formula; space group; system; theory; computed band-gap energy [eV]; measured
Pb₂OTe; #166; -; PBE; 0.0; -
Ba₂RuTaO₆; #123; -; PBE; 0.0; -
Rb₂TeCl₃Br₃; #160; -; HSE06@PBE; 2.9; -
cubic LaAlO3; Pm-3m; +3% uniaxial strain along [110]; GW (G0W0@PBE); 4.4; unstrained LaAlO3 (amorphous): band gap = 5.6 eV
antifluorite Li₂Te; -; -; PBE0@PBE; 3.8; -
Mg3Se2Te; P3m1; +0.75% biaxial strain in the (0001) plane; HSE06; 2.6; -
CdSnSb₂; #156; -; vdW-DF-C09; 0.0; -
SnSi₄C₅; #156; +3% axial strain along [1-100] at fixed cross-section; HSE06@PBE; 1.8; -
SiGe; #156; -; GW (G0W0@PBE); 0.8; Si0.5Ge0.5 (alloy, amorphous): optical gap = 1.45 eV (film, hydrogenated a-Si,Ge:H, about 50 at.% Ge, glow discharge, Tauc plot)
GaS; R-3m; -; r²SCANh; 2.4; GaS (3-layer polytype, R-3m): band gap = 2.55 eV (film, room-temperature photoluminescence)
WMo₃S₅Se₃; #6; +2.25% [010]/[001] shear strain; PBE+D3(BJ); 0.7; -
TiOF2; P4/mmm; at 3 GPa; GW (G0W0@LDA); 4.4; TiOF2 (cubic, Pm-3m) at ambient pressure: band gap = 2.97 eV (powder, UV-Vis diffuse reflectance)
WMoTe4; P-6m2; -2.4% biaxial strain in the (0001) plane, other dimensions held; GLLB-SC; 0.9; -
GeSi₂N₄; #6; uniaxially strained by +2% along [010]; HSE06+D3(BJ); 5.1; -
SbF₃; #62; -; HSE06@PBE; 6.2; SbF3 (Ama2): optical gap = 4.3 eV (UV-vis-NIR absorption edge)
Sr₂TiPbO₆; #38; -; HSEsol; 1.9; -
Al₂AsSb; #156; (0001) plane strained biaxially by -3%, remaining dimensions unchanged; MS2; 1.0; -
Cd2SeTe; P3m1; -1.5% biaxial strain in the (11-20) plane; PW91; 0.3; -
BaN2; C2/c; -3.6% uniaxial strain along [100]; r²SCAN; 0.0; -
α′-CoFe; -; under biaxial strain of +1% in the (001) plane; PBE; 0.0; unstrained CoFe (phase not stated): band gap = 0 eV (metallic, no gap)
Li₂AgBr₃; #12; -; HSE06@PBE; 3.9; -
WZrS₂Te₂; #6; +2.4% axial strain along [010] at fixed cross-section; optB88-vdW; 0.0; -
CoNiBr₄; -; 2D sheet; WC; 0.0; -
V3Fe3Sn2; P-6m2; -; PBE; 0.0; -
Li2MnF6; P42/mnm; -; PBEsol; 2.3; -
Ruddlesden-Popper Sr2SnO4; I4/mmm; +1.5% biaxial strain in the (001) plane; PBEsol+SOC; 2.4; unstrained Sr2SnO4 (Cmce): optical gap = 4.6 eV (roughly, at an unstated temperature, by optical absorption)
PtReSe₂Te₂; #6; -; LDA; 0.0; -
LaTaO₄; #119; -; PBE; 2.4; -
Ag2CuAl; C2/c; -; PBEsol; 0.0; -
Cs₃La₃Si₂Cl₄; #9; -; HSE06@PBE; 1.3; -
TiTaAl₄; #74; +3% axial strain along [010] at fixed cross-section; PBEsol; 0.0; -
Hf₃GeO₈; #25; -; HSE06@PBE; 3.6; -